DFT results

Task: estimate the HSE result for LiCrO3F [No. 186].
Answer: theoretical direct band gap 3.94 eV

Q: What does HSE give for rhombohedral AgBiSe2 [No. 166]?
A: The theoretical direct band gap is 1.37 eV.

Q: What does GGA-PBE give for Li2GeO3 [No. 39]?
A: The theoretical direct band gap is 3.60 eV.
In experiments on Li2GeO3 (Cmc21), the optical gap is 6.0 eV.

Task: estimate the HSE result for Lu3TaO4N2 [P1].
Answer: theoretical direct band gap 4.69 eV and density 10.07 g/cm³

Q: What does HSE give for Si3N4 [No. 55]?
A: The theoretical direct band gap is 4.71 eV.
As measured, Si3N4 (c (cubic), Fd-3m) has a band gap of 4.8 eV.

Task: estimate the HSE result for ZrSiO4 [I41/amd].
Answer: theoretical direct band gap 6.78 eV

Task: estimate the HSEsol result for Li5Te2I [No. 156].
Answer: theoretical direct band gap 3.78 eV, density 3.47 g/cm³ and energy relative to competing phases 24 meV/atom

Task: estimate the HSE result for Tl2YAuTe3 [P21/m].
Answer: theoretical direct band gap 1.55 eV

Task: estimate the HSE result for PbPdO2 [No. 74].
Answer: theoretical direct band gap 1.70 eV and density 9.43 g/cm³

Q: What does HSE give for NaSiAsO5 [No. 15]?
A: The theoretical direct band gap is 4.78 eV.

Q: What does HSE give for RbBiCdTe3 [Cmcm]?
A: The theoretical direct band gap is 1.49 eV.

Task: estimate the HSE result for Li2SnSe3 [Cc].
Answer: theoretical direct band gap 2.36 eV

Q: What does r2SCAN+rVV10 give for Cs3In2Cl9 [R-3c]?
A: The theoretical direct band gap is 4.10 eV.

Task: estimate the HSE result for AgTaF6 [No. 132].
Answer: theoretical direct band gap 5.73 eV, theoretical E_gap with SO coupling 5.57 eV, density 5.32 g/cm³ and energy relative to competing phases 14 meV/atom

Q: What does HSE give for BaPdCl6 [R-3m]?
A: The theoretical direct band gap is 1.73 eV.

Q: What does r²SCAN give for CsTaWO6 [No. 74]?
A: The theoretical direct band gap is 3.36 eV.

Task: estimate the r2SCANh result for CsBaPtAu [No. 216].
Answer: theoretical direct band gap 0.65 eV and density 8.66 g/cm³

Task: estimate the HSE result for Ba2SbCl [P21/c].
Answer: theoretical direct band gap 2.04 eV

Q: What does HSE give for Rb2PtBr6 [No. 164]?
A: The theoretical direct band gap is 2.37 eV and the theoretical E_gap with SO coupling is 2.24 eV.

Task: estimate the HSE result for Cs2TlInF6 [No. 225].
Answer: theoretical direct band gap 5.84 eV

Q: What does GGA-PBE give for CsAg2VTe4 [Pma2]?
A: The theoretical direct band gap is 0.47 eV.

Q: What does r²SCAN give for CsMnCl4 [No. 148]?
A: The theoretical direct band gap is 1.67 eV.

Q: What does HSE give for PrSF [No. 129] (remark: 4f levels left out)?
A: The theoretical direct band gap is 2.08 eV.
As measured, it has an optical gap of 2.6 eV (tetragonal, PbFCl type, diffuse reflectance).

Q: What does HSE give for Cs3Au3Sb2 [No. 166]?
A: The theoretical direct band gap is 1.80 eV, the density is 6.63 g/cm³ and the energy relative to competing phases is -109 meV/atom.